Simulation summary

Task: estimate the EAM (force field) result for FeMo5Co (Amm2).
Answer: Hill shear modulus 97.51 GPa, isotropic Young's modulus in the Voigt–Reuss–Hill (VRH) scheme 251.5 GPa, maximum zone-centre phonon frequency ω_max of the modelled cell 282.9 cm-1, Poisson's ratio (Voigt–Reuss–Hill average) 0.289, longitudinal sound velocity vl (polycrystalline) 5.839 km/s and polycrystalline shear wave velocity 3.178 km/s

Task: estimate the HISS result for rhombohedral IGZO (R3m, #160).
Answer: calculated widest gap in the density of states around EF 4.123 eV and calculated ε(lowest unoccupied) − ε(highest occupied) 4.123 eV
Measurements on InGaZnO4 (R-3m) find a band gap of 3.5 eV (single crystal).

Task: estimate the r2SCAN+SOC result for tetragonal MgPt₅Pd₂ intermetallic (I4/mmm, #139).
Answer: near-Fermi-level density of states (DOS, window half-width ≈ 0.2 eV) 0.965 states/eV per atom

Task: estimate the HSE12s result for the (100) surface of tetragonal VCr₈ intermetallic (I4/mmm, #139) (film 8.5 angstroms in thickness).
Answer: near-Fermi-level density of states (DOS, window half-width ≈ 0.2 eV) 0.588 states/eV per atom

Task: estimate the DFT (PBEsol) result for a substitutional lead impurity at the zirconium site (Pb_Zr) in tetragonal Hf₂ZrTiN₄ (hafnium zirconium titanium nitride) (P4/mmm, #123) (1 of 4 replaced).
Answer: substitution energy E_sub 8.06 eV

Task: estimate the r2SCAN meta-GGA result for a neutral Co-on-Mn antisite in MnCo2Sn (P4/mmm) (32-atom cell).
Answer: mean radial shift ⟨Δr⟩ of the defect's first neighbours (negative if inward) -0.019 angstrom and maximum displacement of a host atom from its unrelaxed position 0.058 angstrom

Task: estimate the DFT-LDA result for the (110) surface of Cu2SiSeTe2 (Cmc21) (12.1 Å film) (remark: doubtful: it includes the strain energy of another functional's geometry).
Answer: surface formation energy 0.38 J m-2

Q: What does DFT-LDA give for the (110) surface of tetragonal Ti₂NbCo intermetallic (P4/mmm, #123) (film 4.2 angstroms in thickness)?
A: The near-Fermi-level density of states (DOS, window half-width ≈ 0.2 eV) is 1.296 states/eV per atom.

Task: estimate the TM result for a two-dimensional crystal of monoclinic ZrTiI₄ (zirconium titanium iodide) (Cm, #8) (number of layers: 1).
Answer: ionization potential 4.19 eV

Task: estimate the HSEsol result for a two-dimensional crystal of orthorhombic germanium diarsenide (Pbam, #55) (2-layer).
Answer: calculated direct band gap 1.334 eV
In the lab, bulk GeAs2 (orthorhombic GeAs2 type, Pbam) shows a band gap of 1.06 eV.

Q: What does DFT (PBEsol) give for monoclinic In₃Y₃Se₅S (Cm, #8)?
A: The avg. distance from Se to its 3 NNs is 2.851 angstrom and the avg. distance from S to its 3 NNs is 2.691 angstrom.

Task: estimate the r2SCAN meta-GGA result for Sb substituting for Te (site 5 of 5) in Be3Zn3SeTe5 (P3m1) (1 in 15).
Answer: substitution energy E_sub 1.44 eV

Task: estimate the rVV10 result for a neutral Se-on-S antisite (next to 3 Ta) in HfTaS2Se2 (P3m1) (24-atom cell, from the pure elements).
Answer: formation energy E_f 0.54 eV

Task: estimate the HSE06 hybrid DFT result for tetragonal SrCaCo₄N₄ (strontium calcium cobalt nitride) (I422, #97) (remark: doubtful: the cell and its end members may not have kept one structure).
Answer: SrCo₂N₂–CaCo₂N₂ mixing energy (I4/mcm endmembers as reference) 5.864 meV/atom

Task: estimate the SG4 result for a neutral ruthenium-on-copper antisite defect (Ru_Cu) in tetragonal Hf₃RuCu₂ intermetallic (P4/mmm, #123) (24-atom supercell).
Answer: near-Fermi-level density of states (DOS, window half-width ≈ 0.4 eV) 0.730 states/eV per atom

Q: What does MACE-MPA-0+D3(BJ) (machine-learned potential) give for a substitutional gallium impurity at the germanium site (Ga_Ge) in rhombohedral Ge₃Si₃N₈ (R3, #146) (1 of 6 replaced)?
A: The substitution energy E_sub is 0.13 eV.

Task: estimate the r2SCAN meta-GGA result for a neutral vacancy on the phosphorus sublattice (V_P) (next to 2 Nb, 3 Ta and 1 W) in orthorhombic Ta₄NbWP₆ (tantalum niobium tungsten phosphide) (Imm2, #44) (36-atom supercell).
Answer: near-Fermi-level density of states (DOS, window half-width ≈ 0.4 eV) 0.318 states/eV per atom

Q: What does DFT (PBEsol) give for a substitutional rhenium impurity at the manganese site (Re_Mn) in orthorhombic Mn₂Ca₃O₇ (Cmc2₁, #36) (1 of 8 replaced) (remark: not the ground state; doubtful: the moment doesn't fit the electron count, so bands are partly filled on this k-mesh)?
A: The calculated ε(lowest unoccupied) − ε(highest occupied) is 0.000 eV and the calculated widest gap in the density of states around EF is 0.207 eV.
Experiment gives undoped Mn2Ca3O7 (Cmc21) a band gap of 1.29 eV (polycrystal, 295 K, diffuse reflectance).

Q: What does DFT (PBEsol) give for a neutral Mo-on-Ti antisite (site 1 of 2) in Ti4NbMo3C4 (R3m) (24-atom cell, from the pure elements)?
A: The formation energy E_f is 0.98 eV.

Task: estimate the r2SCAN meta-GGA result for a substitutional strontium impurity at the calcium site (Sr_Ca) in hexagonal CaCuSb (calcium copper antimonide) (P6₃/mmc, #194) (1 of 8 replaced).
Answer: near-Fermi-level density of states (DOS, window half-width ≈ 0.4 eV) 0.193 states/eV per atom

Task: estimate the PBEsol+D3(BJ) result for Bi substituting for Si in LiGaSi2O6 (C2/c) (1 in 8).
Answer: total spin magnetic moment of the cell 1 Bohr magnetons and largest single-site spin moment (m_max) 0.238 Bohr magnetons

Q: What does HISS+SOC give for tetragonal ZrSnO₄ (zirconium tin oxide) (I4̄m2, #119)?
A: The calculated direct band gap is 6.348 eV.

Q: What does N12 give for orthorhombic La₅P₄As(100) (Immm, #71) (film 8.5 angstroms in thickness)?
A: The ionization potential is 3.12 eV.

Task: estimate the SevenNet-0+D3(BJ) (machine-learned potential) result for MgSnPAs (Cc).
Answer: formation energy -0.29 eV/atom

Task: estimate the r2SCAN+rVV10 result for the (110) surface of MgSO4 (I41/amd) (11.6 Å film).
Answer: surface formation energy 0.73 J m-2

Task: estimate the DFT-LDA result for a substitutional thallium impurity at the cadmium site (Tl_Cd) in a sheet of cadmium bromide (1 of 12 replaced).
Answer: electron affinity (EA) 6.18 eV

Task: estimate the PET-OMat-S (machine-learned potential) result for Hf2Co2Zn (Immm).
Answer: volume per atom 15.5 A^3/atom

Q: What does DFT (PBEsol) give for a substitutional hafnium impurity at the lanthanum site (Hf_La) in orthorhombic LaPd₄Al intermetallic (Cmmm, #65) (1 of 6 replaced)?
A: The near-Fermi-level density of states (DOS, window half-width ≈ 0.4 eV) is 0.401 states/eV per atom.

Task: estimate the HISS result for a neutral hafnium-on-zirconium antisite defect (Hf_Zr) in rhombohedral Hf₂ZrCr₂N₅ (hafnium zirconium chromium nitride) (R3̄m, #166) (40-atom supercell).
Answer: total spin magnetic moment of the cell 22.23 Bohr magnetons and largest single-site spin moment (m_max) 2.651 Bohr magnetons

Task: estimate the r2SCAN+SOC result for a neutral In vacancy in Zr2InC (R-3m) (52-atom cell).
Answer: near-Fermi-level density of states (DOS, window half-width ≈ 0.4 eV) 0.345 states/eV per atom

Task: estimate the PET-MAD-S 1.6 (machine-learned potential) result for the neutral magnesium self-interstitial (Mgᵢ) in monoclinic MgCd₄HgTe₆ (magnesium cadmium mercury telluride) (Cm, #8) (36-atom host supercell, chemical potentials taken from the elemental phases).
Answer: formation energy E_f -0.32 eV

Task: estimate the HSE06+D3(BJ) result for monoclinic In₆TeSeF₁₄ (Cm, #8) (remark: doubtful: it includes the strain energy of another functional's geometry).
Answer: In₃SeF₇–In₃TeF₇ mixing energy (P3m1 endmembers as reference) 0.793 meV/atom